First-principles data

* pyrochlore Lu2V2O7 in Fd-3m, at 4 GPa: GGA-PBEsol magnetic moment 0.18 μB per atom [experiment: Lu2V2O7 (Fd-3m): net moment 0.176 μB/atom (at 5 K, by magnetisation measurements, on a polycrystal)]
* ZrNbSi2As2 in P4mm: HSE density of states within about 0.2 eV of the Fermi energy 0.192 states/eV per atom